DFT results

[GGA-PBEsol] AuBaP₃Si₂ (P2₁/m): volume per atom = 23 Å³ per atom
[OFR2] Cd₅OTe₄ (I4̄m2): volume per atom = 29 Å³ per atom
[HSE] TiAsH (F-43m): volume per atom = 16 Å³ per atom
[BEEF-vdW] HfTiB₄ (hafnium titanium boride) (Immm): volume per atom = 9 Å³ per atom
[HSE] Zr4Mo4Al3Ga (Amm2), -2.4% biaxial strain in the (001) plane: volume per atom = 17 Å³ per atom
[r²SCAN] intermetallic BaSr₃Pd (Pm3̄m): volume per atom = 47 Å³ per atom
[HSE06+D3(BJ)] AgGaP₂SSe₅ (P1): volume per atom = 22 Å³ per atom
[GGA-PBEsol] GaZn2Ge (R3m): volume per atom = 18 Å³ per atom
[LDA] C₂Ge₃Si₃ (Pmm2), at a pressure of 6 GPa: volume per atom = 15 Å³ per atom
[r²SCAN] hafnium orthosilicate (P6₃mc): volume per atom = 23 Å³ per atom; vs experiment: HfSiO4 (I41/amd): volume = 10.73 Å³/atom (diffraction)
[r²SCAN] Cd4Se3Te (Pmm2): volume per atom = 30 Å³ per atom
[HSE12] CSi₃Sn₂ (Imm2): volume per atom = 20 Å³ per atom
[HSE06+D3] tin tetrahydride (C2/c), at a pressure of 1 GPa: volume per atom = 14 Å³ per atom
[r²SCAN] MgCd₃Se₄ (magnesium cadmium selenide) (Pmm2): volume per atom = 28 Å³ per atom
[GGA-PBEsol] HKSZn (R3̄m): volume per atom = 19 Å³ per atom
[TM] rock-salt GaN (Fm-3m), -1% biaxial strain in the (111) plane: volume per atom = 9 Å³ per atom; vs experiment: unstrained GaN (P63mc): volume = 11.52 Å³/atom (diffraction)
[GGA-PBEsol] Mg₂Pb₃S₃Se₂ (R3̄m): volume per atom = 23 Å³ per atom
[r2SCAN+D3(BJ)-ATM] Na₂LiRhH₆ (sodium lithium rhodium hydride) (P3̄m1): volume per atom = 11 Å³ per atom
[PBE0] CsRbLi₂Se₂ (cesium rubidium lithium selenide) (P4mm): volume per atom = 28 Å³ per atom
[GGA-PBEsol] HfTiCu (P4/mmm): volume per atom = 16 Å³ per atom
[MACE-MPA-0 (machine-learned potential)] intermetallic CaLaAuCu (F4̄3m): volume per atom = 25 Å³ per atom
[r²SCAN] intermetallic WNi₂Al (P4/mmm): volume per atom = 12 Å³ per atom
[SG4] intermetallic Nb₃W₂Mo₂ (R3̄m): volume per atom = 16 Å³ per atom
[HSE] intermetallic BaSrCa₂Sn₂ (Pmn2₁): volume per atom = 37 Å³ per atom
[HSE] intermetallic AuNiIn (F4̄3m): volume per atom = 19 Å³ per atom
[PET-OMAD-S+D3(BJ) (machine-learned potential)] S₅SeSn₃ (P31m): volume per atom = 21 Å³ per atom
[MACE-MPA-0 (machine-learned potential)] LiNO₂ (Imm2): volume per atom = 11 Å³ per atom
[MS-B86bl] intermetallic CoV (Pm3̄m): volume per atom = 12 Å³ per atom
[SCAN] intermetallic Ti₂MoAl₅ (Pmmm): volume per atom = 15 Å³ per atom
[HSE] intermetallic HfZrMn₄ (F4̄3m) (remark: doubtful): volume per atom = 18 Å³ per atom
[GGA-PBEsol] MgHg2Zn2Te5 (R3m): volume per atom = 32 Å³ per atom
[GGA-PBEsol] zinc orthosilicate (I4̄2m), +1% uniaxial strain parallel to [001]: volume per atom = 12 Å³ per atom; vs experiment: unstrained Zn2SiO4 (R-3): volume = 12.46 Å³/atom (diffraction)